When the indium aluminum phosphide InAlP₂ (P4̄m2) (-1% biaxial strain in the (001) plane) is calculated with PBEsol, the strain normal to the (001) plane is 1.093 %.
We ran AM05 on Ni4GeSi3 (Pm) and found that its density of states within about 0.2 eV of the Fermi level is 0.272 states/eV per atom.
We ran HSE06@PBE on the gallium indium nitride Ga₅InN₆ (Cm) and found that its theoretical smallest direct gap is 2.427 eV.
We ran PET-MAD-S 1.6+D3(BJ) (machine-learned potential) on In₂SeS (R3m) and found that its bulk modulus is 31 GPa.
We ran PBEsol on 9R lithium and found that its lattice constant a is 3.037 Å, its lattice constant c is 22.61 Å, its density is 0.574 g/cm³, its mean distance to the nearest neighbour is 3.037 Å, its shortest distance from Li to its first shell of neighbours is 3.037 Å and its longest distance from Li to its first shell of neighbours is 3.065 Å. When it is measured, a = 3.101, c = 22.765 Å (20 K, diffraction). When Li (bc cubic, Im-3m) is measured, the density is 0.534 g/cm³ (293 K).
We ran PET-MAD-S 1.6 (machine-learned potential) on Hf3TiN4 (R-3m) (+3% biaxial strain in the (0001) plane) and found that its energy relative to the unstrained cell is 22.56 meV/atom and its mean in-plane stress, positive in tension is 10.74 GPa.
When In3GaSe4 (P3m1) (+2.4% uniaxial strain along [1-100]) is calculated with PBE+D3(BJ), the theoretical smallest direct gap is 0.173 eV.
When the Li-Mg-Pb compound Li₂MgPb (P6₃/mmc) (+1.2% biaxial strain in the (10-10) plane) is calculated with PBEsol, the energy relative to the unstrained cell is 1.039 meV/atom and the mean in-plane stress, positive in tension is 0.691 GPa.
When the yttrium lutetium scandium oxide Y₂LuScO₆ (P3m1) (P3m1 order with 30% unlike pairs) is calculated with PBE, the energy relative to the P3m1 order with 20% unlike pairs is 0.161 meV/atom.
When Mo₂SSe₂Te (P3m1) (+1% biaxial strain in the (0001) plane) is calculated with rev-vdW-DF2, the hole mass (harmonic mean over directions) is 0.957 m_e, the energy relative to the unstrained cell is 2.509 meV/atom and the mean in-plane stress, positive in tension is 2.024 GPa.
We ran PBEsol on Ga₂PAs (P3m1) and found that its theoretical smallest direct gap is 0.823 eV. As measured, GaP0.5As0.5 (alloy, F-43m) has a smallest direct gap of 2.04 eV (polycrystal, 1e+17 carriers per cm³, 300 K, electroreflectance).
When the Ru-Co-Ni compound RuCoNi₂ (Cc) (+2.4% uniaxial strain along [100], other dimensions held) is calculated with PBE, the density of states within about 0.2 eV of the Fermi level is 1.456 states/eV per atom, the spin polarisation near the Fermi level is -33.70 %, the largest spin moment on one atom is 1.669 μB, the energy relative to the unstrained cell is 6.626 meV/atom and the uniaxial stress, positive in tension is 7.649 GPa.
When chalcopyrite beryllium silicon nitride (-1.2% uniaxial strain along [001]) is calculated with PBE0@PBE, the theoretical smallest direct gap is 5.364 eV.
When In₃Al₃N₄As₂ (P3m1) (-0.75% biaxial strain in the (0001) plane) is calculated with r2SCAN, the lattice constant a is 3.594 Å, the lattice constant c is 17.82 Å, the density is 5.258 g/cm³, the mean distance to the nearest neighbour is 2.108 Å, the shortest distance from As to its first shell of neighbours is 2.331 Å and the longest distance from As to its first shell of neighbours is 2.634 Å.
We ran PBE on the scandium indium gallium oxide ScIn₂GaO₆ (R3) and found that its volume is 12.2 Å³ per atom.
We ran PBEsol on an ultrathin sheet of In₃Al₂GaSe₄Te₂ (+3% uniaxial strain along a shortest lattice vector) and found that its electron affinity is 4.21 eV.
When ScP₂S₄I (P4/mmm) is calculated with SCAN (remark: doubtful: it includes the strain energy of another functional's geometry), the energy of formation is -0.52 eV per atom.
We ran HSE06 on Mg₂Cd₄Se₃Te₃ (P3m1) and found that its theoretical smallest direct gap is 1.358 eV.
When the sodium silver selenide NaAgSe (P4/nmm) (-0.75% biaxial strain in the (001) plane) is calculated with LDA (remark: without LO-TO splitting), the top optical phonon is 179 cm⁻¹.
We ran MACE-MPA-0 (machine-learned potential) on the tantalum niobium nitride TaNbN₂ (Fdd2) and found that its bulk modulus is 344 GPa.
When the gallium indium yttrium nitride GaInY₂N₄ (P4/mmm) is calculated with LDA (remark: doubtful), the density of states within about 0.2 eV of the Fermi level is 0.082 states/eV per atom.
When AgCuCoSn (F-43m) (at 7.5 GPa) is calculated with SevenNet-0 (machine-learned potential), the volume is 14.7 Å³ per atom.
When rutile titanium dioxide (P4₂/mnm) (-0.75% biaxial strain in the (001) plane) is calculated with GFN1-xTB (tight binding), the lowest optical phonon at the zone centre (negative if imaginary) is -177.8 cm⁻¹.
We ran PBEsol on the thorium indium carbide ThIn₄C₄ (I4/m) and found that its energy of formation is 0.72 eV per atom.